{"formula": "Hg2MnZnS2Se2", "sg": "Cm", "xc": "TASK", "remark": "not the ground state", "largest local magnetic moment (spin contribution) [μB]": 4.542}
{"formula": "GdScO3", "sg": "Pnma", "case": "+3% uniaxial strain along [100], other dimensions held", "xc": "HSE", "largest local magnetic moment (spin contribution) [μB]": 6.935, "strain energy per atom [meV atom⁻¹]": 11.11, "uniaxial stress (tension positive) [GPa]": 9.273}
{"formula": "CdTe4V2", "sg": "C2/m", "case": "on the lattice of MgV2Te4", "xc": "GGA-PBEsol", "largest local magnetic moment (spin contribution) [μB]": 1.976}
{"formula": "F6GaV", "sg": "R-3", "case": "on the lattice of NiGaF6", "xc": "r²SCAN", "largest local magnetic moment (spin contribution) [μB]": 1.648}
{"formula": "NiO3Sn", "sg": "R-3", "case": "-2.25% uniaxial strain along [11-20]", "xc": "MGGAC", "largest local magnetic moment (spin contribution) [μB]": 1.730}
{"formula": "GeMoTe3", "sg": "R-3", "xc": "HSE", "largest local magnetic moment (spin contribution) [μB]": 2.607}
{"formula": "Br4CdV", "sg": "C2/m", "xc": "PBEsol+SOC", "largest local magnetic moment (spin contribution) [μB]": 2.599, "magnitude of the largest atomic orbital magnetic moment [μB]": 0.014}
{"formula": "Cs2MoOI5", "sg": "I4mm", "xc": "DFT-LDA", "remark": "not the ground state", "largest local magnetic moment (spin contribution) [μB]": 0.899}
{"formula": "HfNV2", "sg": "P4/nmm", "case": "on the lattice of HfTa2N", "xc": "r²SCAN", "remark": "doubtful: two programs disagree under PBEsol", "largest local magnetic moment (spin contribution) [μB]": 1.905}
{"formula": "cubic F6MnZr", "case": "-1% biaxial strain in the (001) plane", "xc": "r²SCAN", "largest local magnetic moment (spin contribution) [μB]": 4.414, "strain energy per atom [meV atom⁻¹]": 2.232, "mean in-plane stress σ_∥ (positive = tensile) [GPa]": -2.115}
{"formula": "rhombohedral LaFeO3", "sg": "R-3c", "xc": "AM05+U", "largest local magnetic moment (spin contribution) [μB]": 4.416, "observed": "LaFeO3 (orthorhombic perovskite, Pnma): ordered moment 4.6 μB (for Fe)"}
{"formula": "Br2Cl4K2Mn", "sg": "I4/mmm", "case": "+1.2% biaxial strain in the (001) plane", "xc": "r2SCAN+SOC", "largest local magnetic moment (spin contribution) [μB]": 3.134, "magnitude of the largest atomic orbital magnetic moment [μB]": 0.004}
{"formula": "CdCr4MnSe8", "sg": "F-43m", "case": "on the lattice of MgMnCr4Se8", "xc": "r²SCAN", "largest local magnetic moment (spin contribution) [μB]": 4.377}
{"formula": "HfMn2S6", "sg": "P-3m1", "xc": "r2SCAN+rVV10", "largest local magnetic moment (spin contribution) [μB]": 3.244}
{"formula": "orthorhombic CuGeO3", "sg": "Pmma", "case": "-1.5% uniaxial strain along [010]", "xc": "TPSSh", "remark": "not the ground state", "largest local magnetic moment (spin contribution) [μB]": 0.701}
{"formula": "wolframite-type NiO4W", "case": "+1.5% biaxial strain in the (010) plane", "xc": "HSE", "remark": "not the ground state", "largest local magnetic moment (spin contribution) [μB]": 1.764, "strain energy per atom [meV atom⁻¹]": 4.273, "mean in-plane stress σ_∥ (positive = tensile) [GPa]": 4.222, "observed": "unstrained NiO4W (P2/c): ordered moment 2.25 μB (single crystal, for Ni, single-crystal neutron diffraction)"}